Simulation summary

formula & space group & theory & remark & enthalpy of formation [eV/atom] & expt. \\
\hline
monoclinic K$_3$MgCuBiO$_6$ & C2 & DFT-PBEsol & - & -1.40 & - \\
trigonal Be$_3$Mn$_3$Se$_4$Te$_2$ & P3m1 & DFT-PBEsol & not the ground state & -0.27 & - \\
monoclinic Hf$_2$ZrTeS$_4$Se & Cm & r²SCAN+D3(BJ) & - & -1.68 & - \\
tetragonal Au$_4$Sc & I4/m & r²SCAN+SOC & - & -0.61 & formation enthalpy = -286.5 kJ/mol (high-temperature direct synthesis calorimetry) \\
Ca3Ag2Si & P4/mmm & r²SCAN+SOC & - & -0.32 & - \\
defect chalcopyrite CdGa$_2$S$_4$ & - & DFT (LDA) & doubtful: it includes the strain energy of another functional's geometry & -0.76 & - \\
tetragonal NbRhAl$_2$ & P4/mmm & DFT-HSE06 & - & -0.87 & - \\
tetragonal FeCo$_2$Ga$_3$ & P4/mmm & PET-OMat-S (machine-learned potential) & - & -0.20 & - \\
orthorhombic LuVO$_4$ & Cmcm & DFT-PBEsol & - & -2.97 & - \\
orthorhombic Mo$_3$Ir$_2$Cu$_3$ & Amm2 & DFT (LDA) & doubtful: it includes the strain energy of another functional's geometry & 0.15 & - \\
Mo3Al2GaSb3 & Fmm2 & DFT-HSE06 & - & -0.18 & - \\
monoclinic InGaAlSbP$_4$ & Pm & PET-OMat-S (machine-learned potential) & - & -0.14 & - \\
rhombohedral LaYO$_2$ & R$\bar{3}$m & DFT-r2SCAN & - & -3.14 & - \\
monoclinic Sr$_4$S$_2$BrCl$_3$ & Cm & PET-MAD-S 1.6 (machine-learned potential) & - & -2.65 & - \\
W3PN2 & R32 & DFT (LDA) & - & -0.24 & - \\
orthorhombic Lu$_2$S$_2$Te & Immm & optB88-vdW & doubtful: it includes the strain energy of another functional's geometry & -1.94 & - \\
hexagonal Sc$_3$ZnGa$_3$Ge$_2$ & P$\bar{6}$2m & DFT (LDA) & doubtful: it includes the strain energy of another functional's geometry & -0.61 & - \\
orthorhombic Ge$_4$Se$_2$STe & Cmmm & DFT (LDA) & - & -0.22 & - \\
tetragonal SrAu$_2$Si$_2$ & I4/mmm & WC & doubtful: it includes the strain energy of another functional's geometry & -0.55 & - \\
rhombohedral Sc$_3$In$_3$BN$_7$ & R3m & DFT-r2SCAN & - & -0.60 & - \\
FeSi-type ReSi & - & MS1 & - & -0.15 & formation enthalpy = -52.718 kJ/mol \\
tetragonal HfVNi$_2$Ge$_4$ & P4mm & DFT-PBEsol & - & -0.42 & - \\
Fr2CsHF2 & C2/m & DFT-r2SCAN & - & -1.93 & - \\
ZrIrGe & P-62m & MACE-MPA-0 (machine-learned potential) & - & -0.86 & - \\
tetragonal Rh$_2$Ni$_3$ & I4/mmm & DFT-PBEsol & - & 0.07 & - \\
hexagonal RbAgS & P6$_3$/mmc & WC & doubtful: it includes the strain energy of another functional's geometry & -0.65 & - \\
Cu2GeS3 & Imm2 & DFT-PBEsol & - & -0.37 & Cu2GeS3 (Cc): formation enthalpy = -226 kJ/mol (298 K, EMF) \\
tetragonal CaNi$_2$Si$_2$N & I4/mmm & DFT-PBEsol & - & -0.85 & - \\
Al2TeSe4 & I4/m & DFT (LDA) & - & -0.61 & - \\
monoclinic Be$_2$Sn$_2$P$_3$Sb & C2 & PET-OMat-S (machine-learned potential) & - & -0.15 & - \\
tetragonal Sc$_3$MnIn$_2$ & P4/mmm & DFT-PBEsol & - & -0.33 & - \\
trigonal LaEr$_2$NC$_2$ & P$\bar{3}$m1 & DFT-r2SCAN & - & -0.57 & - \\